First-principles data

Compound & Symmetry & Case & Theory & Remark & Result & measured \\
\hline
β-Si$_{3}$N$_{4}$ & - & +2% uniaxial strain parallel to [1-100] & GFN1-xTB (tight binding) & - & strain energy 3.292 meV/atom; uniaxial stress (+ tensile, − compressive) 4.719 GPa & - \\
Mg2CdPAs & P3m1 & - & DFT (PBE) & - & softest optical mode frequency at q = 0 (negative if unstable) 105.6 1/cm & - \\
copper indium chloride CuInCl$_{4}$ & C2/m & - & DFT (LDA) & doubtful & hole conductivity effective mass (directional harmonic mean) 2.376 m₀ & - \\
intermetallic NbNi$_{9}$In$_{2}$ & P4/mmm & - & DFT (PBEsol) & - & computed energy band gap 0.00 eV & - \\
intermetallic Tb$_{3}$Al & Pm-3m & -2% uniaxial strain parallel to [111] & SevenNet-0 (machine-learned potential) & - & strain energy 1.277 meV/atom; uniaxial stress (+ tensile, − compressive) -0.772 GPa & - \\
rutile GeO$_{2}$ & P4$_{2}$/mnm & uniaxial strain ∥ [100]: +1.6%, transverse dimensions constant & GW (G0W0 from PBE) & - & computed smallest valence-to-conduction band gap at the same k-point 2.855 eV & unstrained GeO2 (rutile, P42/mnm): optical gap = 5.35 eV (direct-allowed transition) \\
FeNi2TeO6 & R3 & - & DFT (PBE) & not the ground state & lattice constant a 5.229 angstrom; unit-cell parameter c 13.92 angstrom; ρ$_{calc}$ 5.998 g/cc; average nearest-neighbor distance 2.013 angstrom; shortest Fe nearest-neighbour distance 1.985 angstrom; maximum distance from Fe to its first-shell neighbors 2.215 angstrom & - \\
B$_{6}$P & R-3m & -0.5% uniaxial strain parallel to [0001] & DFT (PBE) & - & softest optical mode frequency at q = 0 (negative if unstable) 328.6 1/cm; mean high-frequency relative permittivity 7.542; static refractive index n(0) averaged over directions 2.746; extraordinary minus ordinary refractive index -0.005 & unstrained B6P (R-3m): refractive index = 2.8 (at 589 nm, in the basal plane, 300 K) \\
hexagonal GdH$_{3}$O$_{3}$ & - & -0.5% biaxial strain parallel to (0001) & DFT (PBE) & - & lattice constant a 6.383 angstrom; unit-cell parameter c 3.634 angstrom; ρ$_{calc}$ 5.395 g/cc; average nearest-neighbor distance 1.187 angstrom; shortest Gd nearest-neighbour distance 2.467 angstrom; maximum distance from Gd to its first-shell neighbors 2.818 angstrom & unstrained GdH3O3 (P63/m): density = 5.56 g/cm³; unstrained GdH3O3 (hexagonal, P63/m): a = 6.3, c = 3.61 Å \\
Ca$_{3}$MnO$_{4}$F & Cc & - & PBE+U & - & highest spin moment of any atom 3.740 μB & - \\
tin fluoride SnF$_{2}$ & Fm-3m & in the PbF$_{2}$ lattice & GW (G0W0 from PBE) & - & computed smallest valence-to-conduction band gap at the same k-point 5.101 eV & - \\
intermetallic V$_{2}$Ni & Fm-3m & pressure: 12 GPa & DFT (LDA) & - & average volume per atom 12.8 Å3/atom & - \\
TiSi$_{2}$O$_{6}$ & C2 & pressure: 7.5 GPa & optB88-vdW & - & computed smallest valence-to-conduction band gap at the same k-point 4.463 eV & - \\
ruthenium cobalt nickel germanide RuCoNi$_{2}$Ge$_{4}$ & Pm & - & MACE-MPA-0 (machine-learned potential) & - & formation energy -0.27 eV/atom & - \\
akimotoite (MgSiO$_{3}$) & R-3 & - & DFT (r2SCAN) & - & G$_{Hill}$ 134.4 GPa; polycrystalline Young's modulus (Hill) 332.9 GPa; elastic constant C$_{11}$ 465.1 GPa; elastic constant C$_{12}$ 152.4 GPa; elastic constant C$_{13}$ 80.69 GPa & shear modulus = 132 GPa (akimotoite), C11 = 472 GPa (ilmenite, single crystal), C12 = 153 GPa (single crystal, Brillouin spectroscopy at room conditions), C13 = 70 GPa (ilmenite, single crystal); MgSiO3 (phase not stated): Young's modulus = 90 GPa (ceramic) \\
Ag6GeCrS8 & Pm & +2% biaxial strain in the (010) plane, other dimensions held & hybrid DFT (HSE06) & - & computed smallest valence-to-conduction band gap at the same k-point 1.038 eV & - \\